crystal & space group & case & functional & remark & result & observed \\
\hline
MgSiO3 & C2/m & (100) surface, 18.5 Å film & HSE06@PBE & - & calculated minimum direct band gap 6.578 eV & bulk MgSiO3 (enstatite, Pbca): band gap = 8.8 eV (300 K, normal-incidence specular reflectance) \\
HfSSe & - & sheet & DFT-PBEsol & - & a-axis length 3.553 Å; separation of the outermost nuclei along the surface normal 3.236 Å & - \\
NiAs-type NiTe & P63/mmc & Co substituting for Ni, under +0.5% of biaxial strain in the (0001) plane, 1 in 16 & DFT-PBEsol & - & substitution energy E_sub 0.22 eV & - \\
γ-nickel (1 1 1) & - & 12.0 Å film & EAM (force field) & - & surface formation energy 1.44 J/m2 & Ni (Fm-3m): mean surface energy = 2.28 J/m² (crystal-vapor) \\
InGaAsSb (11-20) & P3m1, trigonal & 6.4 Å film & DFT-PBEsol & - & average nearest-neighbor distance ⟨d_NN⟩ 2.561 Å; slab thickness d between the centres of the outermost atoms 5.127 Å; minimum nearest-neighbour distance 2.445 Å & - \\
Al4Te2SeS & P3m1 & Sn substituting for Al (site 2 of 4), 1 in 16 & HSE06+D3(BJ) & doubtful: the moment doesn't fit the electron count, so bands are partly filled on this k-mesh & calculated largest energy gap near the Fermi level 1.182 eV; calculated HOMO-LUMO energy gap ΔE_HL 0.000 eV; net spin magnetisation per cell 0.500 μ_B; largest on-site spin moment 0.016 μ_B & - \\
rock-salt SrS & Fm-3m & - & DFT-PBE & - & V/N 27.8 Å3/atom & volume = 27.14 Å³/atom (diffraction) \\
fcc cadmium (0 0 1) & - & 9.0 Å film & revPBE+D3(BJ) & - & surface formation energy 1.02 J/m2 & Cd (phase not stated): mean surface energy = 0.67 J/m² (573 K) \\
WMoSe4 & P-6m2 & neutral W vacancy, 24-atom cell, from the pure elements & PET-OMat-S (machine-learned potential) & doubtful: it includes the strain energy of another functional's geometry & formation energy 4.11 eV & - \\
HfWO₄ & P-1, triclinic & - & PET-OMAD-S (machine-learned potential) & without LO-TO splitting & highest-frequency Γ mode without LO–TO splitting 730 1/cm & - \\
BiSbSe₃ & R3m, rhombohedral & freestanding sheet, 2 layers & PBE+D3(BJ) & doubtful & ionisation energy 5.40 eV & - \\
NbW₃S₇Se & P3m1, trigonal & neutral missing S atom (VS) (site 7 of 7), 36-atom cell & optB88-vdW & doubtful: the average over energy may be far from the value at the Fermi level itself, and can even change the other way & density of states N(E) averaged over approximately E_F ± 0.4 eV 0.197 states/eV per atom & - \\
wolframite indium tantalate (0 0 1) & P2/c, monoclinic & 5.2 Å film & optB88-vdW & - & E_vac − E_CBM 4.23 eV & - \\
InGaSeTe & P3m1, trigonal & - & MACE-MPA-0 (machine-learned potential) & doubtful: it includes the strain energy of another functional's geometry & E_f -0.43 eV atom⁻¹ & - \\
CoNiCu & I4mm, tetragonal & neutral missing Ni atom (VNi), 27-atom cell & DFT-PBEsol & - & density of states N(E) averaged over approximately E_F ± 0.4 eV 1.026 states/eV per atom; spin polarization near the Fermi level -62.79 %; net spin magnetisation per cell 19.19 μ_B; largest on-site spin moment 1.768 μ_B & - \\
Al2CO & P-6m2 & (11-20) surface, 8.6 Å film & DFT (LDA) & - & calculated bandgap energy 2.27 eV & - \\
HfTiO₄ (hafnium titanate) & P2/c, monoclinic & (0 0 1) slab, 10.1 Å film & DFT-PBEsol & - & average nearest-neighbor distance ⟨d_NN⟩ 1.940 Å; slab thickness d between the centres of the outermost atoms 8.511 Å; minimum nearest-neighbour distance 1.887 Å & - \\
Pt5S3Se7 & P3m1 & - & DFT (LDA) & doubtful: it includes the strain energy of another functional's geometry & E_f -0.42 eV atom⁻¹ & - \\
Na2ZrSe3 & P-1 & - & MACE-MPA-0 (machine-learned potential) & - & Debye temperature derived from elastic moduli 236.8 K & - \\
TaNbC & P3m1, trigonal & - & LAK & - & density of states N(E) averaged over approximately E_F ± 0.4 eV 0.268 states/eV per atom & - \\
Si₃GeSn₂ (1 0 0) & Imm2, orthorhombic & 8.2 Å film, hydrogen-capped & optB86b-vdW & - & E_vac − E_CBM 3.90 eV & - \\
sinoite (disilicon dinitride oxide) & - & (0 1 0) slab, 11.0 Å film & RPBE & - & ionisation energy 6.41 eV & - \\
Sc₂GaAl₂N₅ & Imm2, orthorhombic & - & AM05 & doubtful & m_h* (harmonic average over directions) 0.990 mₑ & - \\
HfWC & - & (11-20) film, about 8 Å thick, with V for the outermost Hf & DFT-PBE & - & average nearest-neighbor distance ⟨d_NN⟩ 2.093 Å; separation of the outermost nuclei along the surface normal 6.184 Å; distance from a substituent to the closest unsubstituted atom of the slab 2.016 Å & - \\